Within DFT (r2SCAN), F₄KO₂OsRb [Cm] (external pressure of 8 GPa) is found to have a calculated E_g^dir of 1.682 eV. corundum-type In₂S₃ (uniaxially strained by +1% along [112̄0]) was studied in DFT (r2SCAN), where its mean atomic volume equals 22.4 Å³/atom. In the lab, unstrained In2S3 (R-3c) shows a volume of 21.83 Å³/atom (diffraction). AgNi₃Au₃In₃ intermetallic [P3m1] was studied in SevenNet-l3i5 (machine-learned potential), where its formation energy from the elements equals -0.05 eV atom⁻¹. MgSnSe₂ (magnesium tin selenide) [C2/m] was studied in B1WC, where its calculated E_g^dir equals 1.406 eV. Within MACE-MPA-0 (machine-learned potential), In₂AlSb₃ (indium aluminum antimonide) [I4/mmm] (uniaxially strained by +3% along [110]) is found to have a mean atomic volume of 27.7 Å³/atom. HfWN2 [P-6] (-1.6% biaxial strain in the (10-10) plane) was studied in MACE-MPA-0 (machine-learned potential), where its strain-induced change in total energy equals -0.972 meV/atom and its average in-plane stress (tensile positive) equals -1.371 GPa. Within mBEEF, Ge₃PbSi₄Y₆ [P1] is found to have a N(E) within ~0.4 eV of E_F of 0.409 states/eV per atom. MgNi₂TaO₆ (magnesium nickel tantalum oxide) [R3] was studied in CHGNet 0.3.0 (machine-learned potential), where its elastic modulus C44 equals 35.44 GPa, its ν_VRH equals 0.331, its v_L (polycrystal) equals 4.838 km/s, its transverse sound velocity v_t of the polycrystalline aggregate equals 2.433 km/s and its θ_D from the mean sound velocity equals 368.6 K. Within vdW-DF2, Ga₂InSe₂Te [P3m1] (external pressure of 0.5 GPa) (remark: doubtful: the gap is so narrow that the bands may be crossed or inverted) is found to have a calculated E_g^dir of 0.103 eV. Zr₆NiSe₂ (zirconium nickel selenide) [P6̄2m] was studied in SevenNet-l3i5 (machine-learned potential), where its Voigt–Reuss–Hill shear modulus equals 39.57 GPa, its Hill Young's modulus E_H equals 104.7 GPa, its elastic modulus C11 equals 162.8 GPa, its elastic modulus C12 equals 90.79 GPa, its elastic modulus C13 equals 72.94 GPa and its elastic modulus C33 equals 111.6 GPa. Within optB88-vdW, NbSTe₃Zr [P3m1] (remark: doubtful: it includes the strain energy of another functional's geometry) is found to have a formation energy from the elements of -0.82 eV atom⁻¹. ordered Sc₂Te₀.₇₅Se₂.₂₅ [C2] (biaxial ε_∥ = +3%, (010) plane) was studied in MACE-MPA-0 (machine-learned potential), where its strain-induced change in total energy equals 11.39 meV/atom and its average in-plane stress (tensile positive) equals 2.229 GPa.